Simulation summary

Y5Au2Te2 (space group Cmce); r2SCAN+rVV10; ρλ product along the least favorable axis 90.3 ×10⁻¹⁶ Ω m²; spin polarization P of the electric current -48 %
F12Rb6Sn (space group R-3, #148); r2SCAN; PDOS(EF) of tin 5s orbitals per eV per atom of Sn 0.00; PDOS(EF) of tin 5p orbitals per eV per atom of Sn 0.00; PDOS(EF) of fluorine 2p orbitals per eV per atom of F 1.17
Mg2TiRh5B2 (space group P4/mbm); r2SCAN; Ti quadrupolar coupling constant CQ (absolute value) 15.9 MHz; frequency of the uppermost Ti NQR line 3.41 MHz; Vzz(B) -0.19 ×10²¹ V/m²; EFG asymmetry (B) 0.79; B quadrupolar coupling constant CQ (absolute value) 0.189 MHz; frequency of the uppermost B NQR line 0.104 MHz
Ba2BiTe (space group Cmcm); r2SCAN+rVV10; Drude plasma frequency 0.56 eV; vF,rms 2.64 ×10⁵ m/s; resistivity–mean free path product (ρλ) 481 ×10⁻¹⁶ Ω m²; ħω_p,min 0.25 eV; ħω_p (max) 0.73 eV; best-axis ρλ 357 ×10⁻¹⁶ Ω m²
IrPSe (space group Pbca, #61); r2SCAN; calculated band gap 1.7 eV
BeSe (space group P42/mnm); r2SCAN; shear elastic modulus 38.7 GPa; Young's modulus 98.6 GPa; Poisson's ratio ν 0.28; mass density 4.06 g/cm^3; bulk modulus of elasticity 72.5 GPa; A^U 0.46; vs expt.: BeSe (sphalerite, F-43m): density 4.315 g/cm³; BeSe (zinc blende (B3), F-43m): bulk modulus 92.2 GPa (powder, 300 K)
Pr2AlGe6 (space group C2/m); r2SCAN; praseodymium 5d occupation number per atom 2.3; mean energy of the filled praseodymium 5d states measured from the Fermi level -2.84 eV; aluminum 3p occupation number per atom 1.9; mean energy of the filled aluminum 3p states measured from the Fermi level -4.97 eV; germanium 4s occupation number per atom 1.3; mean energy of the filled germanium 4s states measured from the Fermi level -8.91 eV
K3LiPu2Se6 (space group C2/m, #12); r2SCAN+rVV10; local magnetic moment on Pu 4.24 Bohr magnetons